Crystal	Symmetry	Case	Theory	Result	lab value
Mo$_2$ZrO$_8$	C2	-	r2SCAN+rVV10	bulk modulus B 74 GPa	Mo2ZrO8 (ε): bulk modulus = 74 GPa
Mg$_2$Na$_4$SiAs$_4$	I$\bar{4}$2m	-	r2SCAN	bulk modulus B 32 GPa	-
Sr8Zn4Ta3SbO20F4	P-1	(101) surface	r2SCAN+rVV10	surface energy γ 1.26 J m-2	-
Mg$_{12}$C$_{15}$H$_{16}$I$_8$Br$_{16}$	P1	-	HSE06	calculated E$_{gap}$ 3.27 eV	-
Mo$_2$Cs$_2$O$_7$	P$\bar{1}$	-	r2SCAN	average volume per atom 22.0 Å³ per atom	Mo2Cs2O7 (P21/c): volume = 19.39 Å³/atom (293 K, diffraction)
Al$_2$GaN$_3$	I$\bar{4}$m2	-	r2SCAN	calculated E$_{gap}$ 3.78 eV	Al2GaN3 (alloy, P63mc): band gap = 4.87 eV (film, optical transmittance and reflectance)
Sr$_5$O$_9$As$_2$	P2$_1$	(100) surface	r2SCAN	surface energy γ 0.50 J m-2	-
Hf$_5$KSe$_8$	C2/m	-	r2SCAN	ΔH$_f$ -1.47 eV per atom	-
Ga$_2$Fe$_3$Te$_2$	R$\bar{3}$m	no spin	r2SCAN	ΔH$_f$ 0.26 eV per atom	-
ordered Ge$_{0.875}$Si$_{0.125}$	P$\bar{4}$3m	-	r2SCAN+rVV10	average volume per atom 22.2 Å³ per atom	-
L21 AlFeCo$_2$	-	-	r2SCAN	bulk modulus B 204 GPa	-
La$_3$BaSb$_3$	R3c	(11$\bar{2}$0) surface	r2SCAN	surface energy γ 0.71 J m-2	-
Co2NiSi6	P-3m1	-	r2SCAN	shear elastic modulus 86 GPa; E-modulus 225 GPa	-
Mg$_{20}$Sb$_{13}$	P$\bar{3}$	-	r2SCAN+rVV10	ΔH$_f$ -0.45 eV per atom	-
ordered Sn$_{0.25}$Ge$_{0.75}$O$_2$	P$\bar{4}$2$_1$m	-	r2SCAN	magnetization M 0.00 μB/atom	-
GaY$_2$Te	Cmcm	-	r2SCAN+rVV10	crystal density 5.94 g/cm³; formation energy ΔE$_{cp}$ relative to the most competing phases 3 meV per atom; cohesive energy E$_c$ 4.76 eV per atom; density of states at the Fermi energy 0.59 per eV per atom	-